| crystal | space group | case | theory | remark | result | experiment |
|---|---|---|---|---|---|---|
| Al₁₁O₁₈Rh | P1̄, #2 | two widely spaced dopants | SCAN+rVV10 | - | theoretical widest gap near the Fermi level 3.126 eV; theoretical gap between filled and empty levels 3.126 eV | - |
| wurtz-kesterite GeLi₂Se₄Zn | - | point defect Mg_Li (site 1 of 2), 1 of 8 replaced | WC | - | theoretical widest gap near the Fermi level 1.575 eV; theoretical gap between filled and empty levels 0.000 eV | undoped GeLi2Se4Zn (monoclinic, Pc): band gap 1.86 eV |
| CrFO₄P | C2/c, #15 | - | r²SCAN+rVV10 | - | theoretical widest gap near the Fermi level 0.847 eV; theoretical gap between filled and empty levels 0.114 eV | - |
| orthorhombic inverse perovskite OSiSr₃ | - | point defect S_O, 1 of 8 replaced | HSE06 | - | theoretical widest gap near the Fermi level 1.024 eV; theoretical gap between filled and empty levels 1.024 eV | OSiSr3 (Pnma): optical gap 0.84 eV (from a Tauc plot for a direct gap, at room temperature, by diffuse reflectance, on a pressed powder) |
| CaH₄O₄P₂ | C2/c, #15 | - | r²SCANh | - | theoretical widest gap near the Fermi level 6.906 eV; theoretical gap between filled and empty levels 6.906 eV | - |
| HfZr2S6 | P-3m1 | - | HSE06 | - | theoretical widest gap near the Fermi level 0.624 eV; theoretical gap between filled and empty levels 0.624 eV | - |
| Mn₂Sb₂Sr | P3̄m1, #164 | - | HSE06 | - | theoretical widest gap near the Fermi level 0.900 eV; theoretical gap between filled and empty levels 0.900 eV; largest spin moment on one atom 4.407 μB | - |
| zinc titanium nitride | I4̄2d, #122 | point defect Va_Zn⁰, cell size N_atoms = 40 | RS-DDH | - | theoretical widest gap near the Fermi level 1.904 eV; theoretical gap between filled and empty levels 0.000 eV; net spin moment of the cell 2 μB; largest spin moment on one atom 0.316 μB | - |
| Cr₃KS₅ | C2/m, #12 | point defect Va_Cr⁰ (site 4 of 4), cell size N_atoms = 36 | HSE06 | not the ground state; doubtful | theoretical widest gap near the Fermi level 0.837 eV; theoretical gap between filled and empty levels 0.280 eV; net spin moment of the cell 30 μB | - |
| IrNiO₆Sr₃ | R3̄c, #167 | - | HSE03 | - | theoretical widest gap near the Fermi level 1.410 eV; theoretical gap between filled and empty levels 1.136 eV; largest spin moment on one atom 1.732 μB | ordered moment 1.5 μB (rhombohedral chain structure (K4CdCl6-type), for Ni, 2 K, neutron powder diffraction) |
| Cd₂HgS₃ | Cm, #8 | point defect Cl_S (site 2 of 6), 1 of 18 replaced | r²SCAN+SOC | - | theoretical widest gap near the Fermi level 0.919 eV; theoretical gap between filled and empty levels 0.000 eV | - |
| CdMg₄O₆Zn | C2/m, #12 | point defect Va_Mg⁰ (site 1 of 2), cell size N_atoms = 24 | HSE06 | - | theoretical widest gap near the Fermi level 2.576 eV; theoretical gap between filled and empty levels 0.496 eV; net spin moment of the cell 2 μB; largest spin moment on one atom 0.462 μB | - |
| Cl₂La₂Pb | P3̄m1, #164 | point defect Va_Cl⁰, cell size N_atoms = 30 | MS0 | - | theoretical widest gap near the Fermi level 0.293 eV; theoretical gap between filled and empty levels 0.023 eV | - |
| CaO₈P₂Sn | C2/m, #12 | point defect Sb_Sn, 1 of 4 replaced | HSE06 | - | theoretical widest gap near the Fermi level 2.335 eV; theoretical gap between filled and empty levels 1.303 eV; net spin moment of the cell 1 μB; largest spin moment on one atom 0.238 μB | - |
| GeNiO₄Zn | Cmcm, #63 | - | r²SCAN+rVV10 | not the ground state | theoretical widest gap near the Fermi level 1.697 eV; theoretical gap between filled and empty levels 1.697 eV | - |
| SSb₂Te₂ | R3̄m, #166 | point defect Cd_Sb, 1 of 14 replaced | LDA | - | theoretical widest gap near the Fermi level 0.235 eV; theoretical gap between filled and empty levels 0.000 eV | - |
| orthorhombic MgGeN2 | Pna21 | V substituting for Ge, 1 in 8 | r²SCAN+rVV10 | doubtful | theoretical widest gap near the Fermi level 2.235 eV | MgGeN2 (Pna21): band gap 4.28 eV (film, optical transmittance) |
| rhombohedral barium bismuthate | - | point defect Zr_Ba, 1 of 8 replaced | PBEsol | - | theoretical widest gap near the Fermi level 0.530 eV; theoretical gap between filled and empty levels 0.000 eV | - |
| CdMg₂O₆Zn₃ | Pm, #6 | point defect Va_Zn⁰ (site 3 of 3), cell size N_atoms = 24 | HSE06 | - | theoretical widest gap near the Fermi level 1.399 eV; theoretical gap between filled and empty levels 0.078 eV; net spin moment of the cell 2 μB; largest spin moment on one atom 0.490 μB | - |
| C₄HgN₄S₄Zn | P1, #1 | point defect C_N⁰, cell size N_atoms = 28 | HISS | doubtful | theoretical widest gap near the Fermi level 2.110 eV | - |
| lakargiite (calcium zirconate) | - | point defect As_O (4-fold site), 1 of 24 replaced | HSE06 | - | theoretical widest gap near the Fermi level 1.966 eV; theoretical gap between filled and empty levels 1.686 eV; net spin moment of the cell 1 μB; largest spin moment on one atom 0.361 μB | - |
| Na3NbS2Se2 | Fmm2 | neutral Se-on-Nb antisite, 32-atom cell | PBEsol | - | theoretical widest gap near the Fermi level 1.103 eV; theoretical gap between filled and empty levels 0.037 eV | - |
| BiFS | Pnma, #62 | - | r²SCAN+D3(BJ)-ATM | - | theoretical widest gap near the Fermi level 2.324 eV; theoretical gap between filled and empty levels 2.324 eV | - |
| BaNpO₈P₂ | C2/c, #15 | point defect Va_O⁰ (site 3 of 4), cell size N_atoms = 48 | HISS | - | theoretical widest gap near the Fermi level 3.611 eV; theoretical gap between filled and empty levels 3.611 eV; net spin moment of the cell 12 μB; largest spin moment on one atom 2.674 μB | - |